Compound & Space group & Case & measured & Theory & Remark & Result \\
\hline
Au & Fm-3m & - & volume 16.88 Å³/atom (293 K, diffraction) & r2SCAN & - & average volume per atom 18 Å³/atom \\
monoclinic HfTiN₂ & P2/m & - & - & PBEsol & - & density of electronic states g(E) within roughly 0.4 eV on either side of the Fermi level 0.412 states/eV per atom \\
trigonal CdZn₂S₂Se & P3m1 & - & - & PBEsol & - & average volume per atom 22 Å³/atom \\
trigonal AuNiSb₂ & P3̄m1 & (112̄0) surface plane, slab thickness = 6.3 Å & - & optB88-vdW & - & calculated electronic band gap 0.0 eV \\
rhombohedral V₃Sb₂ & R3̄m & - & - & PET-MAD-S 1.6 (machine-learned potential) & - & average volume per atom 18 Å³/atom \\
rhombohedral In₅P₃Sb₂ & R3m & (112̄0) surface plane, slab thickness = 4.3 Å & - & PBE+D3(BJ) & doubtful: it includes the strain energy of another functional's geometry & specific surface energy 0.5 J/m2 \\
monoclinic In₃AlGa₂Zn₃O₁₂ & Cm & - & - & PBEsol & doubtful & hole effective mass (harmonic mean over directions) 1.218 m0 \\
monoclinic GaAl₂N₃ & Cm & - & GaAl2N3 (alloy, P63mc): band gap 4.87 eV (film, optical transmittance and reflectance) & LDA & - & calculated largest gap near E_F 3.166 eV; calculated energy separation between the highest filled and lowest empty states 3.166 eV \\
half-Heusler TiNiSi & - & (110) surface plane, slab thickness = 5.9 Å & - & PBEsol & - & calculated electronic band gap 0.0 eV \\
monoclinic Cd₂ZnCl₆ & C2/m & 2D slab, 1 layer thick & - & PBE+D3(BJ) & - & ⟨d_NN⟩ 2.528 Å; thickness t measured between outermost atomic centres 2.865 Å; length of lattice vector a 6.497 Å \\
rhombohedral BiSb₃ & R3m & (112̄0) surface plane, slab thickness = 6.6 Å & - & PBEsol & doubtful: the gap is so narrow that the bands may be crossed or inverted & calculated electronic band gap 0.1 eV \\
orthorhombic CdZn₃O₄ & Amm2 & Zn-site Cu (site 2 of 2), 16.7% Cu doping & - & PBEsol & - & length of lattice vector a 3.273 Å; b-axis lattice constant 7.819 Å; c lattice constant 8.335 Å; mean distance between the dopant and its 4 nearest neighbours 1.996 Å; ΔV_atom/V_atom -0.296 % \\
WVS4 & P-6m2 & - & - & PBE+D3(BJ) & - & length of lattice vector a 3.146 Å; c lattice constant 11.85 Å \\
monoclinic BaSrPb₂S₄O₁₆ & Pm & - & - & MACE-MPA-0 (machine-learned potential) & - & highest Γ-point phonon frequency of the simulation cell 1153 cm⁻¹; mixing energy relative to BaPbS₂O₈ and SrPbS₂O₈ in the Pmc21 structure 0.193 meV per atom \\
rhombohedral CuGaPCl & R3m & (112̄0) surface plane, slab thickness = 5.8 Å & - & RPBE & - & ionization potential 5.4 eV \\
tetragonal Fe₂CoNi & I4/mmm & (100) surface plane, slab thickness = 3.6 Å & - & SevenNet-l3i5 (machine-learned potential) & - & specific surface energy 1.7 J/m2 \\